Calculated properties

Task: estimate the AM05 result for Sb_As (site 4 of 4) in triclinic Al4GaPAs4 (#1) (site fraction 1/12) (remark: doubtful: it includes the strain energy of another functional's geometry).
Answer: substitution energy 0.9 eV

Task: estimate the r2SCAN+rVV10 result for Ni_Fe^{×} (next to 3 Co, 4 Fe and 1 Ni) in rhombohedral NiCoFe6 (#166) (32 atoms per supercell, pure elements as reference).
Answer: formation energy 0.5 eV

Q: What does PBEsol give for the tetragonal PdLaGeN(100) surface (#129) (7.9 Å thick layer)?
A: The surface energy is 1.1 J/m².

Q: What does vdW-DF3-opt1 give for monoclinic Pb4SSeTe2 (#8) (remark: doubtful)?
A: The hole mass (harmonic mean over directions) is 0.120 m_e.

Q: What does RPA@r2SCAN give for triclinic SeS3 (#1) (remark: doubtful: it includes the strain energy of another functional's geometry)?
A: The energy of mixing from Se and S in the C2/c structure is 6.901 meV/atom.

Task: estimate the r2SCAN result for the rhombohedral Ga4NiRu2La(10-10) surface (#166) (3.6 Å thick layer).
Answer: surface energy 1.5 J/m²

Q: What does rVV10 give for a sheet of HfNAt (Pmmn) (1 layer) (remark: doubtful)?
A: The hole mass (harmonic mean over directions) is 0.513 m_e.

Task: estimate the PBEsol result for CaCu2Si (R-3m).
Answer: elastic Debye temperature 371.6 K

Task: estimate the r2SCAN result for Rh_Sn^{×} in tetragonal SnNiRhLaSb (#129) (30 atoms per supercell, pure elements as reference).
Answer: formation energy 1.0 eV

Task: estimate the PBEsol result for the tetragonal CuPt2Hf(100) surface (#139) (7.9 Å thick layer).
Answer: surface energy 2.5 J/m²

Task: estimate the PBEsol result for a (100) film of SrScP (about 10 Å thick (on the ordered crystal's own axes), with Zr for the outermost Sc).
Answer: density of states within about 0.2 eV of the Fermi level 1.066 states/eV per atom

Task: estimate the optPBE-vdW result for Va_Te^{×} (site 3 of 4) in triclinic VMo3Se4Te4 (#1) (24 atoms per supercell, pure elements as reference) (remark: doubtful: it includes the strain energy of another functional's geometry).
Answer: formation energy 2.0 eV

Task: estimate the PBEsol result for Mo_Ti (next to 8 Al and 4 Ti) in tetragonal Al2InTi3 (#123) (site fraction 1/12).
Answer: density of states within about 0.4 eV of the Fermi level 0.804 states/eV per atom

Task: estimate the r2SCAN result for the hexagonal Pt6FeV2(10-10) surface (#189) (19.1 Å thick layer) (remark: not the ground state).
Answer: density of states within about 0.2 eV of the Fermi level 0.743 states/eV per atom, spin polarisation near the Fermi level 5.87 % and largest spin moment on one atom 3.416 μB

Task: estimate the rev-vdW-DF2 result for monoclinic MoWSnSeS5 (#8).
Answer: formation energy -0.6 eV per atom

Task: estimate the PBEsol result for the tetragonal Fe4RuZr5(101) surface (#123) (12.4 Å thick layer).
Answer: net magnetic moment 0.3 μB per atom

Task: estimate the PBEsol result for Cs2Bi2O5 (P1).
Answer: computed widest gap near the Fermi level 1.553 eV and computed gap between filled and empty levels 1.553 eV

Q: What does HSE06 give for CuAgAl2S3Te (P1)?
A: The volume is 22 Å³ per atom.

Q: What does PET-OMat-S (machine-learned potential) give for tetragonal Co5GeSi4 (#83) (remark: without LO-TO splitting)?
A: The highest zone-center phonon frequency is 365 cm⁻¹.

Task: estimate the MACE-MPA-0 (machine-learned potential) result for the orthorhombic Ti3CN2(001) surface (#63) (8.5 Å thick layer).
Answer: surface energy 1.8 J/m²

Task: estimate the SevenNet-l3i5 (machine-learned potential) result for HfTi2VO8 (Immm).
Answer: lowest optical phonon at the zone centre (negative if imaginary) -104.1 cm⁻¹

Q: What does HSE06 give for tetragonal BiNbZr2 (#123) (remark: doubtful: it includes the strain energy of another functional's geometry)?
A: The formation energy is -0.3 eV per atom.

Q: What does PET-OMAD-S (machine-learned potential) give for As substituting for Te (next to 3 Sc) in Sc2GeSb2Te7 (P-3m1) (1 in 21) (remark: doubtful: it includes the strain energy of another functional's geometry)?
A: The substitution energy is 1.1 eV.

Q: What does r2SCAN-L give for Hg_Na in tetragonal TlNaO2 (#141) (site fraction 1/8) (remark: doubtful: it includes the strain energy of another functional's geometry)?
A: The substitution energy is 2.9 eV.

Q: What does r2SCAN give for a neutral O vacancy (next to 1 Ge and 2 Si) in GeSiO4 (P21/c) (36-atom cell)?
A: The computed widest gap near the Fermi level is 3.409 eV and the computed gap between filled and empty levels is 3.409 eV.

Task: estimate the PBEsol result for the trigonal Al2Ga2YLa(11-20) surface (#164) (4.3 Å thick layer).
Answer: surface energy 1.3 J/m²

Q: What does r2SCAN give for a neutral Si vacancy in Y8Si3Te3Se (R-3m) (30-atom cell, from the pure elements)?
A: The formation energy is 2.7 eV.

Task: estimate the r2SCAN result for the tetragonal InNa4Br5(100) surface (#87) (4.8 Å thick layer).
Answer: electron affinity 2.4 eV

Q: What does PBEsol+DMFT give for monoclinic MoV2S6 (#12)?
A: The largest lasting moment of a d shell in the paramagnet is 0.189 μB, the largest instantaneous moment of a d shell is 1.779 μB and the mass enhancement of the quasiparticles is 1.192.

Q: What does HSE06 give for monoclinic ZrO2 (#14)?
A: The computed widest gap near the Fermi level is 5.288 eV and the computed gap between filled and empty levels is 5.288 eV.
Experiment gives it a band gap of 5.5 eV.

Task: estimate the r2SCAN result for the tetragonal Cu2Ni3Co(110) surface (#99) (7.0 Å thick layer).
Answer: surface energy 2.2 J/m²

Q: What does HSE06 give for cubic Y4AsSe3 (#221)?
A: The density of states within about 0.4 eV of the Fermi level is 0.396 states/eV per atom.